DFT results

Calculations on PtCuAsS2 [Cmc2_1, orthorhombic] with PBEsol yield an average volume per atom of 17.2 Å3/atom. In experiments on it, the volume is 17.45 Å³/atom (diffraction).

With PBEsol, we obtain for CsSnFBr2 [P21/m] (at 1.5 GPa) a lowest zone-centre optic mode frequency (negative when imaginary) of 37.98 1/cm.